- Ni2RhPd intermetallic (Pmmm): r2SCAN meta-GGA states at the Fermi level per eV per atom of its element (Ni 3d) 0.98, states at the Fermi level per eV per atom of its element (Rh 4d) 0.85, states at the Fermi level per eV per atom of its element (Pd 4d) 0.54
- C24H20N2O12 (P-1): r2SCAN+rVV10 calculated least direct gap 2.89 eV
- YMgNiZn intermetallic (F-43m): r2SCAN meta-GGA plasma frequency 3.50 eV, rms Fermi velocity 4.07 ×10⁵ m/s, resistivity times mean free path 17.5 ×10⁻¹⁶ Ω m²
- Al1 C2 Ge1 Zr4 (P-6m2): r2SCAN meta-GGA permittivity at 633 nm (ε1) 1.9, permittivity at 633 nm (ε2) 15
- ZnInGaSn intermetallic (F-43m), 119Sn Mössbauer spectrum: r2SCAN meta-GGA isomer shift against CaSnO3 or SnO2 (Sn) 2.71 mm/s, quadrupole splitting (Sn) 0.00 mm/s
- pyrochlore Y2Mn2O7: r2SCAN+U magnetic moment 0.55 μB per atom; vs lab value: saturation moment per atom = 0.4818 μB (powder, 5 K, magnetization versus field)
- BaLa2Ni intermetallic (R3m): r2SCAN meta-GGA resistivity times mean free path along worst axis 47.4 ×10⁻¹⁶ Ω m², spin polarisation of current -8 %
- Ba2CeYO6 (P21/c): r2SCAN meta-GGA volume 16.8 Å³ per atom